GGA-PBE predicts that MoO6Sr2Zn (Fm-3m) (-3% biaxial strain parallel to (110)) has a density of 5.770 g/cm³, a mean distance to the nearest neighbour of 2.085 Å, a shortest distance from O to its first shell of neighbours of 1.895 Å, a longest distance from O to its first shell of neighbours of 2.086 Å and a strain normal to the (110) plane of 2.659 %.
PBE+D3(BJ) predicts that 2H-S2Ta has a formation energy of -1.17 eV/atom. Experimentally, it has a formation enthalpy of -354 kJ/mol, or -1.223 eV/atom (powder, Kubaschewski's thermochemical tables).
GGA-PBEsol predicts that a 2D sheet of Ga2Se2Te (remark: doubtful) has a work function of 5.40 eV.
DFT-LDA predicts that B2 CoSi (+3.6% biaxial strain parallel to (111)) has a calculated band gap of 0.00 eV.
SevenNet-0 (machine-learned potential) gives Al3BN6Y2 (Cm) a lowest optical phonon at the zone centre (negative if imaginary) of -531.6 cm⁻¹.
GGA-PBE gives Nb4S3Se5 (P3m1) (remark: doubtful: it includes the strain energy of another functional's geometry) a formation energy of -0.92 eV/atom.
GGA-PBEsol gives Co4GeMn2Sb (R-3m) (-3% biaxial strain in (0001), no Poisson relaxation) a net magnetic moment of 1.27 μB/atom.
r²SCAN gives Co4N (Pm-3m) a net magnetic moment of 1.33 μB/atom.